First-principles data

With WC, we obtain for Ru2BiKO6 (P4/mmm) a calculated band gap of 0.00 eV. With HSE06@PBE, we obtain for 3R-MoS2 (R3m) a calculated band gap of 1.25 eV. Calculations on GaAs (-4.5% axial strain along [111] at fixed cross-section) with HSE06@PBE yield a calculated band gap of 0.87 eV. When unstrained GaAs (F-43m) is measured, the band gap is 1.43 eV (bulk). With B3LYP, we obtain for CuAu-ordered Ga2PAs a calculated band gap of 2.35 eV. Experiment gives Ga2PAs (alloy, F-43m) a band gap of 2.0 eV (300 K). With DFT-PBE, we obtain for Co3Pt2Ni3 (Pm) a calculated band gap of 0.00 eV. With DFT-HSE06, we obtain for TiHfPb2O6 (P4/mmm) a calculated band gap of 2.84 eV. With DFT-PBE, we obtain for Sn2Cu12SiGe (Fmm2) (under biaxial strain of -3% in the (010) plane) a calculated band gap of 0.00 eV. Calculations on a sheet of Ge2S3Se with DFT (LDA) yield a calculated band gap of 0.15 eV.